Calculated properties

| Crystal | Symmetry | Theory | Result | observed |
|---|---|---|---|---|
| Zn4Ta2O9 | P-3c1 | r²SCAN | calculated minimum direct band gap 3.64 eV | - |
| BeAl4B2O10 | P2_1/c | HSE | calculated minimum direct band gap 8.50 eV | - |
| RbCuSc2O4 | P-6m2 | HSE | calculated minimum direct band gap 3.68 eV; calculated electronic band gap Eg with SOC included 3.51 eV; ρ 4.59 g cm⁻³; decomposition energy ΔEd (compound minus competing phases) 54 meV/atom | - |
| FeTe | Cmc2_1 | HSE | calculated minimum direct band gap 2.39 eV | - |
| Tl4Y7UCl28 | P1 | HSE | calculated minimum direct band gap 2.54 eV; calculated electronic band gap Eg with SOC included 2.30 eV | - |
| CsInS2 | C2/c | HSE | calculated minimum direct band gap 3.36 eV | - |
| NaCo3O6 | C2/m | r2SCAN+U+rVV10 | calculated minimum direct band gap 1.75 eV | - |
| CsMg4P3 | P4/mmm | HSE | calculated minimum direct band gap 2.17 eV; calculated electronic band gap Eg with SOC included 2.05 eV | - |
| LaAg3Sb2S6 | R3 | HSE | calculated minimum direct band gap 2.37 eV | - |
| TlV3O8 | P2/c | HSE | calculated minimum direct band gap 2.03 eV | - |
| InTe | P6_3/mmc | HSE | calculated minimum direct band gap 1.08 eV; calculated electronic band gap Eg with SOC included 0.89 eV | InTe (P63/mmc): band gap = 2.1 eV (film, 1 layer, scanning tunnelling spectroscopy), band gap = 1.8 eV (film, 2 layers, scanning tunnelling spectroscopy) |
| BiIn2SbS6 | Pmn2_1 | HSE | calculated minimum direct band gap 2.24 eV; calculated electronic band gap Eg with SOC included 1.93 eV | - |